Relaxed structures from a DFT study of Zn on C's site in Si2CN4 (Aea2)

They can include metastable forms and reference structures, such as a clean host or a free molecule. Learned potentials proposed many of the starting structures, and made any amorphous part.

A periodic cell (C11N48Si24Zn, charge -3, atomic moments summing to 0.6 μB), relaxed in r2SCAN with forces of up to 0.31 eV/Å left:
84
Lattice="10.9346 0 0 5.4673 -6.963 -7.2743 5.4673 6.963 -7.2743" pbc="T T T"
C 16.421 -0.055 -14.304
Zn 10.66 0.196 -13.394
C 19.644 -0.004 -12.135
N 19.178 1.167 -11.904
N 13.98 -1.201 -11.755
N 19.215 -1.184 -11.828
C 13.694 -0.023 -11.654
N 13.453 1.144 -11.476
Si 14.138 3.981 -9.792
Si 13.105 -4.247 -9.725
Si 7.698 -4.105 -9.66
Si 15.86 -2.931 -9.674
Si 10.426 -2.813 -9.736
Si 16.891 2.735 -9.699
Si 11.388 2.828 -9.705
Si 8.667 4.171 -9.688
N 10.982 -1.219 -9.549
C 10.953 -0.009 -9.53
N 16.185 -1.29 -9.408
C 16.441 -0.108 -9.44
N 16.702 1.067 -9.392
N 10.944 1.195 -9.449
N 11.596 -3.85 -8.966
N 14.336 -3.304 -8.955
N 8.902 -3.065 -8.957
N 15.611 3.61 -8.982
N 17.095 -3.851 -8.893
N 12.896 3.121 -8.934
N 7.45 3.211 -8.944
N 10.173 3.778 -8.917
N 16.076 5.843 -7.357
Si 11.449 -4.191 -7.28
Si 14.142 -2.887 -7.294
Si 8.844 -2.591 -7.286
Si 13.098 2.768 -7.266
Si 7.593 2.91 -7.258
Si 15.79 4.268 -7.336
N 8.974 -0.89 -7.233
Si 10.382 4.105 -7.243
Si 6.134 -3.951 -7.145
N 13.614 -1.282 -7.148
C 13.542 -0.078 -7.116
C 8.46 0.194 -7.112
N 11.021 -5.815 -7.023
N 13.453 1.12 -7.035
N 10.883 5.704 -6.991
N 7.983 1.288 -6.94
N 12.963 -3.875 -6.533
N 7.51 -3.16 -6.477
N 10.277 -3.198 -6.534
N 15.65 -3.097 -6.532
N 11.558 3.069 -6.504
N 6.085 3.212 -6.543
N 14.302 3.698 -6.519
N 8.851 3.841 -6.501
N 6.403 -5.304 -6.205
Si 7.413 -4.332 -5.054
Si 5.961 2.848 -4.892
Si 14.164 4.19 -4.874
Si 13.161 -4.267 -4.842
Si 10.333 -2.973 -4.823
Si 4.846 -2.788 -4.834
Si 11.477 2.713 -4.815
Si 8.731 4.137 -4.808
N 5.112 -1.133 -4.597
C 10.955 -0.135 -4.561
C 5.379 0.039 -4.629
N 11.193 1.056 -4.554
N 5.635 1.214 -4.601
N 10.726 -1.318 -4.52
N 8.818 -3.378 -4.166
N 11.597 -3.931 -4.116
N 3.323 -3.125 -4.09
N 7.48 3.173 -4.107
N 12.969 3.164 -4.073
N 10.225 3.642 -4.071
N 4.749 3.765 -4.109
N 6.082 -3.677 -4.049
N 8.237 -1.321 -2.381
C 8.124 -0.127 -2.318
N 7.978 1.078 -2.234
N 2.902 -1.15 -2.117
C 2.794 0.05 -2.145
N 2.737 1.257 -2.136

A periodic cell (C11N48Si24Zn, charge +3, net moment 1 μB), relaxed in HSE06 with forces of up to 0.12 eV/Å left:
84
Lattice="10.9346 0 0 5.4673 -6.963 -7.2743 5.4673 6.963 -7.2743" pbc="T T T"
C 16.385 0.053 -14.246
N 12.885 1.206 -12.775
C 13.361 0.072 -12.321
N 19.352 -1.124 -12.008
N 13.777 -0.962 -11.989
C 19.189 0.059 -11.906
N 19.048 1.246 -11.767
Si 13.098 -4.172 -9.655
Si 7.697 -4.048 -9.707
Si 10.402 -2.775 -9.68
Si 16.9 2.747 -9.676
Si 11.341 2.85 -9.659
Si 14.093 4.075 -9.655
Si 8.654 4.235 -9.655
Si 15.863 -2.878 -9.625
N 10.852 -1.157 -9.511
C 10.857 0.042 -9.501
N 10.873 1.244 -9.465
C 16.462 -0.084 -9.376
N 16.621 1.107 -9.386
N 16.307 -1.276 -9.317
N 17.087 -3.94 -8.911
N 11.591 -3.774 -8.91
N 14.353 -3.265 -8.905
N 8.87 -3.079 -8.913
N 12.869 3.117 -8.911
N 7.449 3.248 -8.911
N 15.613 3.663 -8.939
N 10.171 3.899 -8.912
Zn 6.918 6.138 -7.534
Si 8.794 -2.593 -7.27
Si 7.695 2.92 -7.254
Si 15.656 3.973 -7.293
Si 6.115 -4.081 -7.213
Si 11.412 -4.109 -7.227
Si 14.181 -2.904 -7.24
Si 12.985 2.692 -7.245
Si 10.397 4.232 -7.231
N 8.642 -0.925 -7.133
N 13.95 -1.252 -6.976
C 13.628 -0.097 -7.008
C 8.292 0.203 -7.005
N 13.319 1.065 -6.993
N 10.933 -5.712 -6.949
N 10.867 5.816 -6.933
N 7.953 1.346 -6.822
N 6.707 -5.839 -6.677
N 12.935 -3.807 -6.48
N 15.668 -3.391 -6.466
N 7.461 -3.338 -6.476
N 10.235 -3.091 -6.476
N 11.495 3.129 -6.494
N 6.176 3.391 -6.452
N 14.221 3.666 -6.499
N 8.824 3.986 -6.493
N 5.857 4.953 -6.518
Si 7.552 -3.893 -4.884
Si 13.112 -4.128 -4.8
Si 4.863 -2.775 -4.842
Si 10.385 -2.806 -4.788
C 5.464 0.041 -4.765
N 5.642 1.229 -4.765
Si 11.397 2.821 -4.806
Si 5.949 2.869 -4.764
Si 8.706 4.17 -4.793
Si 14.142 4.183 -4.847
N 5.292 -1.145 -4.746
C 10.86 0.012 -4.489
N 11.075 1.195 -4.464
N 10.647 -1.172 -4.438
N 11.588 -3.8 -4.056
N 3.342 -3.043 -4.061
N 12.889 3.292 -4.068
N 10.192 3.83 -4.051
N 6.09 -3.704 -4.048
N 8.874 -3.313 -4.041
N 7.453 3.304 -4.036
N 4.687 3.756 -4.05
N 2.809 1.271 -2.385
N 7.936 1.127 -2.275
C 8.13 -0.056 -2.221
C 2.782 0.108 -2.212
N 8.333 -1.242 -2.128
N 2.654 -1.088 -1.867

A periodic cell (C11N48Si24Zn, charge +2), relaxed in HSE06 with forces of up to 0.16 eV/Å left:
84
Lattice="10.9346 0 0 5.4673 -6.963 -7.2743 5.4673 6.963 -7.2743" pbc="T T T"
C 16.4 0.049 -14.256
N 12.947 1.233 -12.752
C 13.384 0.119 -12.304
N 19.345 -1.128 -12.006
N 13.781 -0.945 -11.992
C 19.183 0.056 -11.909
N 19.034 1.242 -11.774
Si 13.098 -4.163 -9.665
Si 7.687 -4.079 -9.696
Si 10.389 -2.783 -9.678
Si 16.903 2.748 -9.672
Si 11.343 2.85 -9.665
Si 14.094 4.07 -9.656
Si 8.645 4.237 -9.65
Si 15.871 -2.89 -9.607
N 10.832 -1.16 -9.515
C 10.85 0.04 -9.5
N 10.874 1.242 -9.453
C 16.457 -0.086 -9.377
N 16.613 1.106 -9.393
N 16.305 -1.278 -9.31
N 17.082 -3.957 -8.904
N 11.59 -3.771 -8.911
N 14.349 -3.265 -8.901
N 8.863 -3.097 -8.906
N 12.868 3.119 -8.904
N 7.456 3.228 -8.909
N 15.613 3.659 -8.932
N 10.169 3.893 -8.912
Zn 6.843 6.299 -7.458
Si 8.766 -2.608 -7.258
Si 15.664 3.981 -7.291
Si 6.14 -4.177 -7.188
Si 11.415 -4.106 -7.227
Si 14.203 -2.912 -7.23
N 8.66 -0.926 -7.165
Si 12.985 2.695 -7.237
Si 7.701 2.922 -7.247
Si 10.391 4.23 -7.231
N 10.96 -5.717 -6.955
N 13.944 -1.252 -6.988
C 13.627 -0.097 -7.014
C 8.302 0.199 -7.025
N 13.321 1.067 -6.995
N 10.887 5.81 -6.952
N 7.958 1.339 -6.833
N 6.681 -5.808 -6.733
N 12.936 -3.801 -6.48
N 15.679 -3.387 -6.469
N 10.23 -3.096 -6.481
N 11.496 3.133 -6.488
N 6.18 3.388 -6.453
N 14.228 3.665 -6.496
N 8.831 3.98 -6.488
N 5.864 4.952 -6.53
N 7.44 -3.307 -6.45
Si 7.573 -3.949 -4.896
Si 13.115 -4.12 -4.8
Si 4.879 -2.79 -4.85
Si 10.375 -2.816 -4.79
C 5.47 0.038 -4.762
N 5.657 1.227 -4.762
Si 11.382 2.829 -4.798
Si 5.962 2.87 -4.764
Si 8.701 4.24 -4.791
Si 14.137 4.175 -4.84
N 5.287 -1.146 -4.741
C 10.843 0.011 -4.497
N 11.054 1.195 -4.475
N 10.632 -1.174 -4.447
N 11.588 -3.798 -4.054
N 3.35 -3.048 -4.057
N 12.884 3.283 -4.063
N 4.688 3.75 -4.053
N 6.108 -3.704 -4.046
N 8.877 -3.321 -4.031
N 7.461 3.319 -4.041
N 10.188 3.846 -4.04
N 2.814 1.251 -2.42
N 7.932 1.129 -2.286
C 8.126 -0.055 -2.232
C 2.773 0.089 -2.222
N 8.328 -1.241 -2.14
N 2.64 -1.098 -1.868

A periodic cell (C11N48Si24Zn, charge +1, net moment 1 μB), relaxed in HSE06 with forces of up to 0.19 eV/Å left:
84
Lattice="10.9346 0 0 5.4673 -6.963 -7.2743 5.4673 6.963 -7.2743" pbc="T T T"
C 16.404 -0.063 -14.266
N 13.394 1.094 -12.051
C 13.578 -0.087 -11.951
N 13.748 -1.269 -11.809
N 19.375 -1.212 -11.821
C 19.141 -0.036 -11.821
N 18.906 1.14 -11.792
Si 13.193 -4.255 -9.667
Si 7.726 -4.141 -9.689
Si 10.489 -2.879 -9.684
Si 15.867 -2.766 -9.712
Si 11.457 2.751 -9.673
Si 16.914 2.865 -9.683
Si 14.158 4.045 -9.736
Si 8.743 4.152 -9.669
C 11.013 -0.081 -9.454
N 11.079 1.116 -9.472
N 10.957 -1.28 -9.386
N 16.159 -1.135 -9.419
C 16.35 0.052 -9.445
N 16.53 1.236 -9.417
N 17.151 -3.67 -8.972
N 15.671 3.827 -8.959
N 11.664 -3.928 -8.938
N 8.959 -3.188 -8.944
N 14.374 -3.219 -8.943
N 12.974 3.112 -8.919
N 7.483 3.246 -8.928
N 10.244 3.724 -8.923
Zn 15.147 -6.318 -7.528
N 16.016 5.95 -7.356
Si 6.148 -3.966 -7.322
Si 14.126 -2.855 -7.287
Si 8.834 -2.746 -7.289
Si 7.633 2.869 -7.261
Si 15.822 4.267 -7.282
Si 11.468 -4.229 -7.248
Si 13.153 2.771 -7.237
Si 10.422 4.081 -7.247
N 8.487 -1.115 -7.068
C 8.198 0.052 -7.068
N 13.888 -1.24 -6.953
C 13.7 -0.051 -7.006
N 13.523 1.128 -7.004
N 7.895 1.21 -7.024
N 10.838 5.707 -7.008
N 11.049 -5.83 -6.927
N 5 -4.898 -6.53
N 12.994 -3.875 -6.505
N 7.59 -3.685 -6.524
N 15.646 -3.329 -6.48
N 10.312 -3.173 -6.526
N 11.628 3.102 -6.496
N 6.151 3.319 -6.502
N 8.905 3.749 -6.499
N 14.357 3.742 -6.491
Si 7.662 -4.208 -4.875
Si 6.007 2.795 -4.867
Si 13.141 -4.185 -4.805
Si 4.946 -2.857 -4.777
Si 10.407 -2.843 -4.841
N 5.347 -1.231 -4.785
Si 11.485 2.779 -4.813
Si 8.727 4.085 -4.823
Si 14.232 4.11 -4.823
C 5.469 -0.035 -4.747
N 5.595 1.153 -4.69
N 10.652 -1.195 -4.558
C 10.892 -0.02 -4.559
N 11.111 1.159 -4.496
N 6.191 -3.785 -4.058
N 11.642 -3.76 -4.083
N 8.914 -3.321 -4.105
N 3.433 -3.215 -4.064
N 7.55 3.03 -4.077
N 13.012 3.143 -4.086
N 4.814 3.739 -4.073
N 10.263 3.774 -4.091
N 8.143 -1.263 -2.421
N 3.025 -1.145 -2.205
C 8.174 -0.098 -2.228
C 2.748 0.018 -2.138
N 2.476 1.187 -2.029
N 8.289 1.094 -1.892

A periodic cell (C11N48Si24Zn, net moment 2 μB), relaxed in HSE06 with forces of up to 0.12 eV/Å left:
84
Lattice="10.9346 0 0 5.4673 -6.963 -7.2743 5.4673 6.963 -7.2743" pbc="T T T"
C 16.385 0.005 -14.315
Zn 10.871 -0.027 -13.765
N 19.519 -1.128 -11.995
C 13.647 -0.005 -11.902
C 19.164 0.02 -11.923
N 13.383 1.167 -11.919
N 13.877 -1.179 -11.849
N 18.856 1.173 -11.829
Si 13.166 -4.15 -9.682
Si 7.671 -4.117 -9.697
Si 10.43 -2.831 -9.702
Si 15.864 -2.806 -9.715
Si 11.43 2.828 -9.701
Si 16.929 2.809 -9.72
Si 14.188 4.13 -9.688
Si 8.692 4.153 -9.683
N 10.781 -1.19 -9.476
N 16.217 -1.18 -9.492
C 10.929 0 -9.485
C 16.4 0.001 -9.519
N 11.074 1.19 -9.458
N 16.583 1.181 -9.5
N 12.939 3.199 -8.951
N 11.648 -3.783 -8.939
N 17.117 -3.691 -8.946
N 8.92 -3.197 -8.949
N 14.367 -3.164 -8.937
N 7.489 3.168 -8.939
N 15.674 3.68 -8.946
N 10.212 3.786 -8.942
Si 11.475 -4.145 -7.267
Si 5.927 -3.952 -7.262
Si 8.735 -2.836 -7.278
Si 14.166 -2.761 -7.271
Si 7.696 2.753 -7.277
Si 13.117 2.833 -7.281
Si 15.936 3.925 -7.264
Si 10.376 4.152 -7.271
N 15.957 -5.349 -7.052
N 13.6 -1.18 -7.09
C 8.296 -0.025 -7.089
C 13.554 0.016 -7.081
N 8.274 1.172 -7.12
N 5.902 5.329 -7.066
N 11.095 -5.773 -7.011
N 8.333 -1.22 -7.012
N 13.488 1.211 -7.025
N 10.739 5.783 -7.016
N 7.488 -3.768 -6.531
N 12.993 -3.789 -6.518
N 10.244 -3.188 -6.52
N 15.715 -2.88 -6.503
N 6.147 2.854 -6.503
N 11.615 3.208 -6.521
N 14.376 3.744 -6.532
N 8.864 3.78 -6.518
Si 7.628 -4.136 -4.859
Si 14.248 4.148 -4.87
Si 13.113 -4.137 -4.845
Si 4.901 -2.757 -4.798
Si 10.371 -2.8 -4.849
Si 6.026 2.739 -4.795
Si 11.487 2.834 -4.848
Si 8.733 4.141 -4.847
N 10.682 -1.155 -4.608
C 10.937 0.017 -4.621
N 11.192 1.189 -4.587
C 5.466 -0.007 -4.362
N 5.246 -1.181 -4.327
N 5.686 1.166 -4.309
N 6.117 -3.775 -4.106
N 11.609 -3.74 -4.105
N 3.397 -3.199 -4.081
N 8.863 -3.197 -4.097
N 7.528 3.186 -4.081
N 12.99 3.255 -4.096
N 4.81 3.76 -4.106
N 10.243 3.764 -4.105
N 2.853 -1.176 -2.191
C 2.683 0.01 -2.209
C 8.249 -0.004 -2.179
N 2.508 1.198 -2.185
N 8.077 1.18 -2.188
N 8.427 -1.192 -2.122

A periodic cell (C11N48Si24Zn, charge -1, net moment 1 μB), relaxed in HSE06 with forces of up to 0.22 eV/Å left:
84
Lattice="10.9346 0 0 5.4673 -6.963 -7.2743 5.4673 6.963 -7.2743" pbc="T T T"
C 16.408 -0.043 -14.317
Zn 11.291 0.172 -13.839
N 19.25 -1.252 -11.905
C 19.129 -0.059 -11.907
N 19.028 1.137 -11.864
N 13.906 -1.164 -11.841
C 13.708 0.022 -11.694
N 13.507 1.188 -11.518
Si 14.121 4.024 -9.777
Si 13.118 -4.223 -9.72
Si 15.847 -2.887 -9.673
Si 10.435 -2.818 -9.735
Si 11.395 2.821 -9.726
Si 16.896 2.754 -9.692
Si 8.678 4.161 -9.691
Si 7.697 -4.11 -9.642
N 10.964 -1.211 -9.63
C 10.954 -0.009 -9.573
N 10.948 1.188 -9.492
N 16.151 -1.24 -9.417
C 16.403 -0.067 -9.434
N 16.669 1.101 -9.396
N 11.606 -3.836 -8.96
N 8.908 -3.068 -8.956
N 15.627 3.667 -8.97
N 17.104 -3.787 -8.895
N 14.34 -3.282 -8.943
N 12.899 3.123 -8.937
N 7.452 3.216 -8.939
N 10.183 3.777 -8.93
Si 11.441 -4.189 -7.28
Si 14.148 -2.885 -7.283
Si 8.861 -2.538 -7.293
N 9.044 -0.841 -7.306
Si 13.058 2.733 -7.278
Si 7.619 2.892 -7.261
Si 10.381 4.12 -7.255
Si 15.756 4.104 -7.304
Si 6.177 -3.818 -7.164
N 15.815 5.789 -7.227
N 13.622 -1.286 -7.105
C 13.524 -0.093 -7.097
C 8.495 0.212 -7.144
N 11.012 -5.809 -7.021
N 13.412 1.099 -7.043
N 10.875 5.722 -7.014
N 7.972 1.274 -6.946
N 12.971 -3.896 -6.528
N 10.278 -3.181 -6.533
N 15.658 -3.111 -6.517
N 11.553 3.088 -6.504
N 6.104 3.222 -6.531
N 14.292 3.649 -6.503
N 8.85 3.848 -6.512
N 7.508 -3.015 -6.438
N 6.594 -5.223 -6.321
Si 7.501 -4.252 -5.046
Si 5.985 2.821 -4.87
Si 13.111 -4.207 -4.84
Si 10.344 -2.923 -4.832
Si 4.863 -2.787 -4.827
Si 11.43 2.727 -4.819
Si 14.15 4.067 -4.849
Si 8.724 4.169 -4.82
N 5.082 -1.13 -4.563
C 10.915 -0.1 -4.561
C 5.387 0.025 -4.616
N 5.676 1.188 -4.614
N 10.746 -1.285 -4.519
N 11.09 1.092 -4.547
N 11.586 -3.894 -4.101
N 6.109 -3.691 -4.077
N 8.843 -3.327 -4.144
N 3.348 -3.189 -4.087
N 12.941 3.128 -4.061
N 7.486 3.197 -4.102
N 4.741 3.739 -4.115
N 10.223 3.707 -4.073
N 8.246 -1.288 -2.332
C 8.129 -0.098 -2.302
N 2.857 -1.159 -2.155
C 2.768 0.039 -2.165
N 8 1.1 -2.24
N 2.681 1.235 -2.115

A periodic cell (C11N48Si24Zn, charge -2), relaxed in HSE06 with forces of up to 0.14 eV/Å left:
84
Lattice="10.9346 0 0 5.4673 -6.963 -7.2743 5.4673 6.963 -7.2743" pbc="T T T"
C 16.405 -0.05 -14.326
Zn 11.403 0.198 -13.869
C 19.107 -0.077 -11.889
N 19.022 1.123 -11.86
N 19.179 -1.272 -11.841
N 13.945 -1.155 -11.813
C 13.685 0.021 -11.651
N 13.438 1.174 -11.458
Si 14.125 4.007 -9.762
Si 13.113 -4.233 -9.726
Si 7.699 -4.101 -9.657
Si 15.846 -2.879 -9.676
Si 10.43 -2.828 -9.745
N 10.976 -1.222 -9.656
Si 11.393 2.806 -9.728
Si 16.871 2.784 -9.672
Si 8.675 4.157 -9.691
C 10.95 -0.021 -9.593
N 10.93 1.175 -9.499
N 16.113 -1.223 -9.409
C 16.38 -0.051 -9.428
N 16.655 1.115 -9.395
N 11.604 -3.839 -8.96
N 8.908 -3.064 -8.952
N 15.618 3.699 -8.956
N 17.117 -3.757 -8.901
N 14.341 -3.301 -8.948
N 12.892 3.105 -8.937
N 7.446 3.223 -8.939
N 10.181 3.765 -8.932
Si 11.429 -4.193 -7.281
Si 14.151 -2.919 -7.283
Si 8.855 -2.505 -7.293
N 9.121 -0.813 -7.339
Si 13.065 2.72 -7.275
Si 7.605 2.903 -7.257
Si 10.379 4.109 -7.257
Si 15.774 4.249 -7.271
Si 6.223 -3.776 -7.167
C 8.548 0.231 -7.171
N 13.636 -1.317 -7.101
C 13.511 -0.124 -7.107
N 13.366 1.063 -7.069
N 10.997 -5.815 -7.027
N 8.006 1.281 -6.972
N 10.882 5.714 -7.028
N 15.85 5.82 -6.979
N 12.959 -3.912 -6.525
N 10.262 -3.188 -6.533
N 15.657 -3.152 -6.518
N 11.545 3.075 -6.504
N 6.093 3.195 -6.545
N 14.287 3.622 -6.516
N 8.849 3.853 -6.507
N 6.754 -5.171 -6.387
N 7.482 -2.88 -6.42
Si 7.505 -4.24 -5.046
Si 5.976 2.819 -4.892
Si 14.156 4.076 -4.881
Si 13.108 -4.226 -4.835
Si 10.341 -2.936 -4.83
Si 4.859 -2.802 -4.835
Si 11.434 2.725 -4.816
Si 8.717 4.178 -4.816
N 5.063 -1.14 -4.587
C 10.901 -0.105 -4.564
C 5.392 0.012 -4.631
N 5.703 1.168 -4.623
N 10.727 -1.29 -4.532
N 11.078 1.087 -4.544
N 11.585 -3.896 -4.094
N 6.099 -3.702 -4.079
N 8.843 -3.347 -4.141
N 3.345 -3.199 -4.087
N 12.944 3.122 -4.074
N 7.477 3.198 -4.104
N 4.727 3.708 -4.11
N 10.221 3.707 -4.075
N 8.221 -1.301 -2.348
C 8.113 -0.112 -2.309
N 7.978 1.087 -2.252
N 2.894 -1.154 -2.174
C 2.78 0.042 -2.185
N 2.681 1.237 -2.149

A periodic cell (C11N48Si24Zn, charge -3, net moment 1 μB), relaxed in HSE06 with forces of up to 0.10 eV/Å left:
84
Lattice="10.9346 0 0 5.4673 -6.963 -7.2743 5.4673 6.963 -7.2743" pbc="T T T"
Zn 11.416 0.192 -13.875
C 19.111 -0.066 -11.877
N 19.212 -1.258 -11.822
N 13.89 -1.183 -11.759
N 19.021 1.133 -11.839
C 13.678 0.005 -11.644
N 13.452 1.167 -11.472
Si 14.123 4.017 -9.767
Si 13.111 -4.23 -9.723
Si 7.695 -4.107 -9.66
Si 15.845 -2.882 -9.679
Si 10.44 -2.845 -9.733
Si 11.385 2.814 -9.718
Si 16.874 2.792 -9.676
Si 8.678 4.152 -9.695
N 10.967 -1.228 -9.637
C 10.95 -0.026 -9.58
N 10.938 1.172 -9.491
N 16.148 -1.229 -9.421
C 16.382 -0.05 -9.448
N 16.627 1.122 -9.415
N 11.608 -3.854 -8.958
N 8.908 -3.08 -8.956
N 15.614 3.695 -8.96
N 17.114 -3.76 -8.898
N 14.338 -3.283 -8.947
N 12.891 3.117 -8.944
N 7.449 3.213 -8.939
N 10.175 3.771 -8.934
N 9.098 -0.824 -7.359
Si 11.416 -4.282 -7.266
Si 14.148 -2.909 -7.28
Si 8.87 -2.525 -7.296
Si 13.047 2.743 -7.277
Si 7.609 2.896 -7.255
Si 15.772 4.23 -7.272
Si 6.228 -3.779 -7.163
C 8.525 0.216 -7.178
Si 10.391 4.199 -7.248
N 13.682 -1.289 -7.09
C 13.533 -0.1 -7.106
N 13.373 1.085 -7.078
N 7.978 1.262 -6.966
N 15.883 5.8 -6.989
N 11.047 -5.841 -6.862
N 10.822 5.745 -6.864
N 12.959 -3.882 -6.523
N 10.275 -3.186 -6.538
N 15.662 -3.154 -6.519
N 11.534 3.078 -6.513
N 6.089 3.179 -6.542
N 14.28 3.629 -6.512
N 8.843 3.838 -6.511
N 6.748 -5.174 -6.377
N 7.492 -2.889 -6.418
Si 7.511 -4.252 -5.044
Si 5.973 2.819 -4.884
Si 14.156 4.089 -4.878
Si 13.095 -4.223 -4.847
Si 10.337 -2.932 -4.842
Si 4.862 -2.811 -4.833
Si 11.434 2.741 -4.83
Si 8.72 4.171 -4.829
N 5.087 -1.148 -4.586
C 10.902 -0.093 -4.572
C 5.391 0.009 -4.621
N 5.676 1.172 -4.611
N 10.686 -1.271 -4.546
N 11.122 1.091 -4.546
N 11.59 -3.857 -4.086
N 6.099 -3.717 -4.08
N 8.843 -3.352 -4.142
N 3.347 -3.204 -4.095
N 12.941 3.14 -4.074
N 7.48 3.186 -4.108
N 4.726 3.713 -4.106
N 10.211 3.689 -4.067
N 8.226 -1.292 -2.345
C 8.134 -0.101 -2.305
N 8.047 1.102 -2.266
N 2.84 -1.166 -2.201
C 2.759 0.032 -2.196
N 2.664 1.229 -2.165
C 5.462 -0.047 -0.088

A periodic cell (C11N48Si24Zn, charge +4), relaxed in HSE06 with forces of up to 0.53 eV/Å left:
84
Lattice="10.9346 0 0 5.4673 -6.963 -7.2743 5.4673 6.963 -7.2743" pbc="T T T"
C 16.348 0.055 -14.236
N 12.772 1.161 -12.854
C 13.278 -0.028 -12.367
N 19.366 -1.124 -12.013
N 13.744 -1.006 -11.989
C 19.188 0.055 -11.904
N 19.038 1.238 -11.758
Si 7.702 -4.019 -9.707
Si 10.409 -2.766 -9.684
Si 16.902 2.747 -9.679
Si 11.364 2.855 -9.657
Si 8.678 4.207 -9.676
Si 13.091 -4.174 -9.635
Si 15.853 -2.859 -9.632
Si 14.118 4.114 -9.618
N 10.859 -1.153 -9.504
C 10.879 0.045 -9.515
N 10.917 1.247 -9.512
C 16.47 -0.075 -9.375
N 16.649 1.112 -9.37
N 16.298 -1.265 -9.329
N 17.093 -3.905 -8.908
N 11.583 -3.769 -8.907
N 14.346 -3.248 -8.909
N 8.879 -3.065 -8.913
N 12.885 3.141 -8.915
N 7.444 3.276 -8.899
N 15.631 3.663 -8.924
N 10.181 3.881 -8.913
Zn 6.959 5.799 -7.737
Si 8.829 -2.584 -7.276
Si 12.986 2.699 -7.25
Si 7.684 2.888 -7.254
Si 15.654 3.951 -7.277
Si 11.408 -4.117 -7.228
Si 6.095 -3.976 -7.222
Si 14.152 -2.886 -7.245
Si 10.393 4.226 -7.233
N 8.657 -0.932 -7.106
N 13.929 -1.245 -6.957
C 13.614 -0.089 -7.009
C 8.293 0.19 -6.992
N 13.311 1.072 -7.012
N 10.911 -5.711 -6.944
N 10.791 5.82 -6.912
N 7.936 1.326 -6.815
N 6.663 -5.861 -6.637
N 12.931 -3.817 -6.487
N 15.651 -3.359 -6.467
N 7.475 -3.325 -6.483
N 10.246 -3.09 -6.469
N 11.501 3.143 -6.493
N 14.222 3.657 -6.49
N 8.813 3.959 -6.501
N 5.863 4.939 -6.499
N 6.17 3.369 -6.44
Si 7.544 -3.689 -4.856
Si 13.097 -4.149 -4.811
Si 4.828 -2.76 -4.839
Si 10.414 -2.778 -4.789
C 5.441 0.04 -4.751
N 5.628 1.223 -4.753
Si 11.422 2.827 -4.807
Si 5.942 2.853 -4.753
Si 8.715 4.072 -4.802
Si 14.151 4.19 -4.845
N 5.263 -1.144 -4.725
C 10.91 0.025 -4.487
N 11.111 1.208 -4.454
N 10.716 -1.16 -4.437
N 11.58 -3.807 -4.058
N 6.083 -3.673 -4.052
N 3.328 -3.068 -4.072
N 12.903 3.305 -4.063
N 4.694 3.758 -4.05
N 10.196 3.817 -4.053
N 8.881 -3.212 -4.026
N 7.451 3.273 -4.027
N 2.795 1.291 -2.359
C 8.157 -0.037 -2.16
C 2.804 0.124 -2.242
N 7.942 1.138 -2.23
N 8.384 -1.216 -2.048
N 2.704 -1.092 -1.949

A periodic cell (C11N48Si24Zn, charge -4), relaxed in HSE06 with forces of up to 0.11 eV/Å left:
84
Lattice="10.9346 0 0 5.4673 -6.963 -7.2743 5.4673 6.963 -7.2743" pbc="T T T"
Zn 11.432 0.188 -13.876
C 19.114 -0.062 -11.867
N 19.227 -1.253 -11.809
N 19.028 1.136 -11.821
N 13.873 -1.187 -11.731
C 13.669 0.003 -11.631
N 13.441 1.166 -11.465
Si 14.118 4.026 -9.763
Si 13.111 -4.232 -9.722
Si 7.697 -4.115 -9.657
Si 10.448 -2.857 -9.729
Si 15.843 -2.886 -9.674
Si 11.374 2.824 -9.71
Si 16.873 2.796 -9.673
Si 8.677 4.15 -9.694
N 10.957 -1.229 -9.638
C 10.95 -0.028 -9.581
C 16.381 -0.05 -9.455
N 10.947 1.171 -9.492
N 16.152 -1.23 -9.42
N 16.622 1.123 -9.422
N 11.617 -3.85 -8.958
N 8.911 -3.088 -8.956
N 15.607 3.687 -8.952
N 17.117 -3.755 -8.891
N 14.336 -3.275 -8.943
N 12.887 3.123 -8.942
N 7.447 3.206 -8.934
N 10.161 3.761 -8.931
N 9.09 -0.833 -7.369
Si 11.403 -4.345 -7.26
Si 14.14 -2.907 -7.275
Si 8.881 -2.538 -7.294
Si 13.033 2.758 -7.272
Si 7.616 2.895 -7.25
Si 15.775 4.219 -7.266
Si 6.227 -3.772 -7.157
C 8.519 0.208 -7.184
Si 10.404 4.264 -7.24
N 13.693 -1.276 -7.092
C 13.542 -0.088 -7.107
N 13.384 1.098 -7.081
N 7.971 1.252 -6.97
N 15.913 5.787 -6.987
N 10.817 5.785 -6.856
N 11.044 -5.877 -6.846
N 12.955 -3.871 -6.52
N 10.284 -3.182 -6.539
N 15.66 -3.146 -6.516
N 11.524 3.075 -6.51
N 6.088 3.164 -6.54
N 14.276 3.636 -6.509
N 8.844 3.831 -6.51
N 6.737 -5.168 -6.37
N 7.497 -2.889 -6.417
Si 7.512 -4.255 -5.038
Si 13.084 -4.228 -4.854
Si 5.979 2.817 -4.878
Si 14.155 4.093 -4.873
Si 10.335 -2.936 -4.847
Si 4.856 -2.812 -4.826
Si 11.434 2.746 -4.832
Si 8.729 4.177 -4.837
N 5.084 -1.149 -4.592
C 10.9 -0.092 -4.569
C 5.391 0.008 -4.612
N 5.677 1.17 -4.611
N 10.669 -1.267 -4.55
N 11.136 1.09 -4.54
N 11.591 -3.84 -4.074
N 6.098 -3.717 -4.077
N 8.842 -3.355 -4.137
N 3.341 -3.208 -4.097
N 12.941 3.145 -4.069
N 7.485 3.19 -4.11
N 4.727 3.711 -4.106
N 10.208 3.679 -4.057
N 8.245 -1.285 -2.344
C 8.128 -0.095 -2.295
N 8.104 1.114 -2.294
N 2.795 -1.176 -2.223
C 2.754 0.024 -2.193
N 2.639 1.219 -2.166
C 5.492 -0.046 -0.293
